Calculated properties

TPSS predicts that CaMgRh2N2 (Fmmm) has a density of states within about 0.4 eV of the Fermi energy of 0.409 states/eV per atom.
WC gives L12-ordered Pt₃Cr (-0.75% biaxial strain in the (001) plane) a magnetization M of 0.7 μ_B/atom. Measurements on unstrained Cr0.25Pt0.75 (Pm-3m) find a saturation moment per atom of 0.63 μB (spontaneous magnetization).
HSE06 predicts that InScYN₃ (P3m1) (-0.75% biaxial strain in the (10-10) plane) has a calculated electronic band gap of 2.2 eV.
r2SCAN gives AuCo₂MnN (P4/mmm) (on the lattice of MnCo2CuN) a magnetization M of 1.3 μ_B/atom.
SOGGA gives NiPd₂Ag₂ (P2/m) a volume of 14 Å^3/atom.
HSE06 predicts that La₂SbSe (R-3m) (on the lattice of La2AsSe) has a calculated electronic band gap of 0.0 eV.
WC predicts that SrCaGe2Se4 (P2/m) (-1.2% biaxial strain in the (001) plane) has a volume of 25 Å^3/atom.
SevenNet-0 (machine-learned potential) predicts that PdK₂O₂ (Cmc2₁) has a volume of 17 Å^3/atom.
optB88-vdW predicts that Lu2S2Te (Immm) (remark: doubtful) has a conduction-band effective mass of 0.59 m_0.
r2SCAN gives ZnCuSr₂ (R3m) (on the lattice of Sr2PtZn) (remark: without LO-TO splitting) an ω_max(Γ) of 155 cm⁻¹.
r2SCAN predicts that AlRhIrMg (F-43m) has a unit-cell parameter a of 6.050 Å, a volumetric mass density of 10.39 g/cm3 and a mean NN distance of 2.620 Å.
PBEsol predicts that CuBSSe (I2₁2₁2₁) has a lowest optical phonon frequency at Γ (imaginary shown as negative) of 70.08 cm⁻¹, an average ε∞ of 9.392, a direction-averaged lattice contribution to the thermal conductivity at room temperature of 7.074 W/m·K, a Tr(κL)/3 at room temperature with zero isotopic mass variance of 7.258 W/m·K and a static refractive index n(0) averaged over directions of 3.065.
MACE-MPA-0 (machine-learned potential) predicts that Ga₂ZrMg (P4/mmm) has a lowest optical phonon frequency at Γ (imaginary shown as negative) of 110.5 cm⁻¹.
r2SCAN+SOC gives Cu₄Zr₂Si₃Ge (Amm2) (remark: doubtful) a density of states within about 0.4 eV of the Fermi energy of 0.251 states/eV per atom.
r2SCAN gives cadmium cyanamide (R-3m) a volume of 13 Å^3/atom. When CdCN2 (R-3m) is measured, the volume is 13.10 Å³/atom (diffraction).
revTPSS predicts that TaSnGe₂ (P3m1) (remark: doubtful: it includes the strain energy of another functional's geometry) has an enthalpy of formation of 0.3 eV per atom.
PBEsol gives tantalum (Im-3m) a λ of 0.949 and an electronic mean free path ℓ at room temperature of 3.647 nm. Experimentally, it has an electron–phonon coupling constant of 0.73 (tunnelling).
LDA gives Al₂S₂Se (Imm2) a calculated minimum direct energy gap of 0.946 eV.
PBEsol on HSE06 bands + spin-orbit coupling predicts that ScInN2 (I41/amd) (remark: doubtful) has a directionally averaged hole mobility at room temperature of 100.7 cm²/Vs, a hole mobility perpendicular to the c axis at room temperature of 149.6 cm²/Vs, a μh (∥ c, 300 K) of 2.869 cm²/Vs, a hole mobility at room temperature averaged over directions in the strained plane of 149.6 cm²/Vs and a μh (300 K, perpendicular to the strained plane) of 2.869 cm²/Vs.
MACE-MPA-0 (machine-learned potential) gives cesium ozonide (P2₁) (on the lattice of RbO3) (remark: doubtful: it relaxed to a cell whose proportions differ from the given one's by over 8%) a lowest optical phonon frequency at Γ (imaginary shown as negative) of 37.65 cm⁻¹.
rVV10 gives ScGaSeTe₂ (R-3m) (remark: without LO-TO splitting) an ω_max(Γ) of 211 cm⁻¹.
AM05 gives magnesium germanium nitride (R3m) (+1% uniaxial strain along [0001], other dimensions held) an energy difference ΔE with respect to the unstrained lattice of 1.164 meV per atom and a longitudinal stress in uniaxial tension (+) or compression (−) of 2.797 GPa.
BEEF-vdW predicts that ZnAu₃ (P4/mmm) has a lowest optical phonon frequency at Γ (imaginary shown as negative) of 55.68 cm⁻¹.
r2SCAN gives CaBaSb (P4/nmm) (remark: without LO-TO splitting) an ω_max(Γ) of 204 cm⁻¹.
HSE06 predicts that PdNb₂ (P4/nmm) has a volume of 17 Å^3/atom.
PBEsol+SOC predicts that SnRuLu (P4/nmm) (on the lattice of LaRuSn) has a density of states within about 0.2 eV of the Fermi energy of 0.751 states/eV per atom.
r2SCAN gives MgCu₂SiS₂Te₂ (Fmm2) a conduction-band effective mass of 0.28 m_0.
RPA@r2SCAN gives Ir₂Ru (P-3m1) (remark: doubtful: it includes the strain energy of another functional's geometry) an enthalpy of formation of 0.0 eV per atom.
PBEsol predicts that Ni6SiAs (P4/mmm) has a bulk modulus B0 of 225 GPa.
r2SCAN predicts that ZnNiV₄ (P4/mmm) has an enthalpy of formation of -0.1 eV per atom.
PBEsol gives SnCu₂Y (I4/mmm) (on the lattice of YRh2Sn) a density of states within about 0.2 eV of the Fermi energy of 0.342 states/eV per atom, an average Fermi velocity of 7.116 10⁵ m/s, a ħω_p (directional average) of 5.568 eV, an in-plane Drude plasma frequency of 5.691 eV, an unscreened plasma frequency along c of 5.314 eV and a direction-averaged resistivity scaling figure of merit (ρ0λ) of 12.60 10⁻¹⁶ Ω m².
LDA predicts that Sr2Au2ZnSi5 (Amm2) has a density of states within about 0.4 eV of the Fermi energy of 0.326 states/eV per atom.